DFT results

Compound & Space group & System & expt. & Theory & V/N [A^3/atom] \\
\hline
Cu2ZrP2 & P-3m1 & -0.8% biaxial strain in the (0001) plane & - & MACE-MPA-0 (machine-learned potential) & 15.4 \\
zinc-blende BN & - & - & volume 5.91 Å³/atom (diffraction) & AM05 & 5.9 \\
Al$_2$TaTi & Pmmm, #47 & under 1.5 GPa pressure & - & DFT-PBE & 16.4 \\
B2 RuTi & Pm-3m & - & volume 14.47 Å³/atom (diffraction) & DFT (r2SCAN) & 14.5 \\
AlGaN$_2$ & P3m1, #156 & - & - & DFT-PBE & 11.2 \\
CuPt-ordered AsIn$_2$Sb & - & ε$_{biax}$ = -1.5% in the (10$\bar{1}$0) plane & - & CHGNet 0.3.0 (machine-learned potential) & 32.6 \\
Hf$_2$NbO$_8$Ti & P$\bar{4}$2m, #111 & - & - & MACE-MPA-0 (machine-learned potential) & 10.8 \\
Ge$_2$HfTi & Pmma, #51 & - & - & DFT-PBE & 17.6 \\
zinc-blende CuO & - & - & CuO (C2/c): volume 9.85 Å³/atom (diffraction) & SevenNet-0 (machine-learned potential) & 11.6 \\
C15 Ir$_2$Y & - & ε$_{biax}$ = -0.5% in the (001) plane & unstrained Ir2Y (Fd-3m): volume 17.75 Å³/atom (diffraction) & DFT (r2SCAN) & 17.8 \\
Janus SSeSn & P3m1, #156 & - & - & PBE+D3(BJ) & 24.0 \\
C$_5$Si$_4$Ta & P3m1, #156 & ε$_{biax}$ = +1.5% in the (0001) plane & - & DFT-PBEsol & 11.4 \\
cubic perovskite NbO$_3$Sr & - & -0.5% [110] uniaxial strain & unstrained NbO3Sr (Pnma): volume 13.07 Å³/atom (diffraction) & PET-OMAD-S (machine-learned potential) & 13.0 \\
N$_2$TaTi & Amm2, #38 & - & - & MACE-MPA-0 (machine-learned potential) & 10.3 \\
Sn5Ge2Si3 & R3m & +3% uniaxial strain along [0001] & - & PET-MAD-S 1.6 (machine-learned potential) & 28.4 \\
K$_2$OS$_3$Y$_2$ & Pm, #6 & - & - & MS2 & 23.9 \\
6H-CGe & - & P63mc (form 1) before relaxation & - & DFT (r2SCAN) & 11.9 \\
ScAsO4 & I-4 & - & - & DFT (r2SCAN) & 22.5 \\
CaO$_6$ReScSr & F$\bar{4}$3m, #216 & - & - & DFT-PBEsol & 12.5 \\
Al$_2$BiLaO$_6$ & R32, #155 & ε$_{biax}$ = +1.5% in the (0001) plane & - & DFT-PBE & 11.4 \\
Pb3GeSn2 & P3m1 & at 2 GPa & - & DFT (r2SCAN) & 34.6 \\
Nb2AlCN2 & I4mm & - & - & SevenNet-l3i5 (machine-learned potential) & 10.5 \\
Al$_2$NiZn & P2$_1$/m, #11 & - & - & DFT-PBE & 14.4 \\
CrMn$_2$O$_6$Tl & P2$_1$/c, #14 & - & - & PBE+U & 12.4 \\